Within HSEsol, Zn₅MgO₆ (Pm, #6) is found to have a computed largest energy gap near the Fermi level of 2.612 eV and a computed energy separation between the highest filled and lowest empty states of 2.612 eV.
Within HSE06 hybrid DFT, the Te_Br defect (2-fold site) in CdInBr₃ (Pnma, #62) (1 in 24) is found to have a computed largest energy gap near the Fermi level of 1.346 eV, a computed energy separation between the highest filled and lowest empty states of 1.202 eV, a total spin moment per cell of 1 Bohr magnetons and a largest atomic spin magnetic moment of 0.272 Bohr magnetons.
Within r2SCAN meta-GGA, Sc substituting for Al (site 3 of 4) in GaAl2N2P (P1) (1 in 8) is found to have a computed largest energy gap near the Fermi level of 0.560 eV and a computed energy separation between the highest filled and lowest empty states of 0.560 eV.
Within HSE06 hybrid DFT, the Bi_Sn defect in PtSnO₄ (P2/m, #10) (1 in 4) is found to have a computed largest energy gap near the Fermi level of 0.471 eV and a computed energy separation between the highest filled and lowest empty states of 0.000 eV.
Within HSE06 hybrid DFT, Ga substituting for Ge in Ag2CdGeTe4 (I-42m) (1 in 4) (remark: doubtful) is found to have a computed largest energy gap near the Fermi level of 0.560 eV.
X1-Lu₂SiO₅ was studied in HSE06 hybrid DFT, where its computed largest energy gap near the Fermi level equals 6.351 eV and its computed energy separation between the highest filled and lowest empty states equals 6.351 eV. In the lab, Lu2SiO5 (C2/c) shows an optical gap of 6.6 eV (8 K).
Within DD-r²SCANH, the Ti_In defect in Al₂GaInP₄ (Amm2, #38) (1 in 4) (remark: doubtful) is found to have a computed largest energy gap near the Fermi level of 1.367 eV.
A neutral O vacancy (site 1 of 2) in CaBi2O6 (P42/mnm) (36-atom cell) was studied in HSE06 hybrid DFT, where its computed largest energy gap near the Fermi level equals 0.276 eV, its computed energy separation between the highest filled and lowest empty states equals 0.276 eV, its total spin moment per cell equals 0.000 Bohr magnetons and its largest atomic spin magnetic moment equals 0.000 Bohr magnetons.
Within GGA-PBEsol, the V_Sc× defect (3-fold site) in Sc₄N₂Se₃ (C2/m, #12) (27-atom cell) is found to have a computed largest energy gap near the Fermi level of 1.082 eV and a computed energy separation between the highest filled and lowest empty states of 0.000 eV.
Within HSEsol, Al substituting for Si (site 1 of 4) in TiSi2C3 (Cm) (1 in 16) (remark: doubtful: the cell isn't fully relaxed) is found to have a computed largest energy gap near the Fermi level of 1.302 eV, a computed energy separation between the highest filled and lowest empty states of 0.798 eV, a total spin moment per cell of 1 Bohr magnetons and a largest atomic spin magnetic moment of 0.372 Bohr magnetons.
Within HSE06 hybrid DFT, Cu substituting for Co in Ac2CoSnO6 (C2/m) (1 in 4) (remark: not the ground state; doubtful) is found to have a computed largest energy gap near the Fermi level of 2.788 eV.
The Sn_Bi defect in Bi₂Se₃ (R3̄c, #167) (1 in 12) was studied in HSE06 hybrid DFT, where its computed largest energy gap near the Fermi level equals 0.331 eV and its computed energy separation between the highest filled and lowest empty states equals 0.000 eV. Measurements on undoped Bi2Se3 (R-3m) find a band gap of 0.29 eV.
Within HISS, Sn₂Zn₂As₃Sb (C2, #5) is found to have a computed largest energy gap near the Fermi level of 0.881 eV and a computed energy separation between the highest filled and lowest empty states of 0.881 eV.
The V_Cl× defect in BiTlLi₂Cl₆ (R3̄, #148) (30-atom cell) was studied in DD-RSH-CAM (remark: doubtful), where its computed largest energy gap near the Fermi level equals 3.062 eV.
Sr3SeTe2 (P-3m1) was studied in r2SCAN meta-GGA, where its computed largest energy gap near the Fermi level equals 2.173 eV and its computed energy separation between the highest filled and lowest empty states equals 2.173 eV.
The S_Cl defect in double perovskite YNaCs₂Cl₆ (1 in 24) was studied in HSE06 hybrid DFT, where its computed largest energy gap near the Fermi level equals 3.477 eV, its computed energy separation between the highest filled and lowest empty states equals 1.877 eV, its total spin moment per cell equals 1 Bohr magnetons and its largest atomic spin magnetic moment equals 0.512 Bohr magnetons.
Within DSH, half-Heusler CoNbGe is found to have a computed largest energy gap near the Fermi level of 1.277 eV and a computed energy separation between the highest filled and lowest empty states of 1.277 eV.
Within rev-vdW-DF2, the I_S defect (next to 3 Bi) in Bi₃SbS₃Te₃ (Cm, #8) (1 in 9) is found to have a computed largest energy gap near the Fermi level of 0.517 eV and a computed energy separation between the highest filled and lowest empty states of 0.000 eV.
The P_O defect in columbite-type SnO₂ (1 in 16) was studied in HSE06 hybrid DFT, where its computed largest energy gap near the Fermi level equals 1.204 eV and its computed energy separation between the highest filled and lowest empty states equals 0.000 eV. When SnO2 (Pbcn) is measured, the band gap is 3.74 eV (film, optical transmission).
WSnCdO₆ (P4₂nm, #102) was studied in HISS, where its computed largest energy gap near the Fermi level equals 4.358 eV and its computed energy separation between the highest filled and lowest empty states equals 4.358 eV.
The V_Zn× defect (site 2 of 5) in Zn₇CdSe₂Te₆ (Pmm2, #25) (32-atom cell) was studied in vdW-DF-C09, where its computed largest energy gap near the Fermi level equals 1.023 eV and its computed energy separation between the highest filled and lowest empty states equals 0.000 eV.
Within HSE06 hybrid DFT, Cd₃AsCl₂Br (Pm, #6) is found to have a computed largest energy gap near the Fermi level of 1.657 eV and a computed energy separation between the highest filled and lowest empty states of 1.657 eV.
Within r²SCANh, the V_Lu× defect in RuLuNaH₆ (F4̄3m, #216) (36-atom cell) is found to have a computed largest energy gap near the Fermi level of 1.394 eV, a computed energy separation between the highest filled and lowest empty states of 0.774 eV, a total spin moment per cell of 3 Bohr magnetons and a largest atomic spin magnetic moment of 0.631 Bohr magnetons.
Within r²SCAN0, Sc₄MgCaO₈ (R3m, #160) is found to have a computed largest energy gap near the Fermi level of 6.832 eV and a computed energy separation between the highest filled and lowest empty states of 6.832 eV.